Computed values

| compound | space group | case | functional | remark | result | experiment |
|---|---|---|---|---|---|---|
| SnPbTe<sub>2</sub> | - | (110) thin film, ~10 Å thick ({100} of the parent cubic lattice) | HSE06@PBE | - | calculated lowest direct band-gap energy E<sub>dir</sub> 0.495 eV | - |
| B20 MnSi | - | (001) facet, film 6.7 angstroms in thickness | GGA-PBEsol | - | magnetic moment 0.86 μ_B/atom | - |
| HfN | P6<sub>3</sub>/mmc | - | GGA-PBE | - | N(E) within ~0.4 eV of E<sub>F</sub> 0.235 states/eV per atom | - |
| AlAg | Pm | neutral Ag vacancy (site 4 of 4), 32-atom supercell, Ag-rich conditions | GGA-PBEsol | - | formation energy E<sub>f</sub> 0.63 eV | - |
| rutile HfO2 | P42/mnm | - | LDA | - | ΔH<sub>f</sub> -3.94 eV/atom | HfO2 (phase not stated): formation enthalpy = -1114 kJ/mol (298 K) |
| Al<sub>2</sub>In<sub>3</sub>P<sub>5</sub> | R3m | - | PET-MAD-S 1.6 (machine-learned potential) | - | G<sub>Hill</sub> 36.35 GPa; Hill-averaged Young's modulus 93.07 GPa; elastic stiffness coefficient c<sub>11</sub> 125.7 GPa; elastic stiffness coefficient c<sub>12</sub> 47.30 GPa; elastic stiffness coefficient c<sub>13</sub> 36.96 GPa; elastic stiffness coefficient c<sub>33</sub> 141.7 GPa | - |
| hexagonal diamond Si | P63/mmc | - | GGA-PBE | - | calculated band gap 0.45 eV | band gap = 1.2 eV (4-layer polytype, optical transmission) |
| AlBN<sub>2</sub> | P3m1 | (11-20) facet, film 7.1 angstroms in thickness | LDA | - | ionization potential (IP) 5.20 eV | - |
| 2H-WSSe | P63mc | sheet, 2 layers | HSE06@PBE | doubtful | conduction band minimum below the vacuum level 3.01 eV | - |
| AlGa<sub>2</sub>As<sub>2</sub>Sb | P3m1 | substitutional Mg impurity at the Ga site (next to 1 As and 3 Sb), 1-in-8 replacement | HSEsol | doubtful: the k-mesh, or the interpolation on it, may be too coarse | net spin magnetic moment per cell 0.000 Bohr magnetons; largest local magnetic moment (spin contribution) 0.000 Bohr magnetons | - |
| NiSiAs | F-43m | - | PET-OMat-S (machine-learned potential) | - | volume per atom 15.3 Å³ per atom | - |
| MnNb<sub>2</sub>TiP<sub>2</sub> | Pmn2<sub>1</sub> | - | MACE-MPA-0 (machine-learned potential) | - | Debye temperature from elastic constants 495.7 K | - |
| YAlO3 | R-3c | (11-20) surface, 7.9 Å film | WC | doubtful: it includes the strain energy of another functional's geometry | E<sub>surf</sub> 1.58 J m⁻² | - |
| Sb<sub>4</sub>SeTe<sub>5</sub> | P-1 | neutral Se-on-Te antisite (site 1 of 3), simulation box of 30 atoms | GGA-PBEsol | - | mean outward NN displacement Δr around the defect -0.046 Å; greatest distance moved by any host atom 0.061 Å | - |
| YB<sub>4</sub> | P4/mbm | neutral Y vacancy, 40-atom supercell, Y-rich conditions | r²SCAN | - | formation energy E<sub>f</sub> 4.67 eV | - |
| Bi<sub>4</sub>O<sub>4</sub>TeSe | Cmmm | - | PBE+D3 | - | ΔH<sub>f</sub> -0.91 eV/atom | - |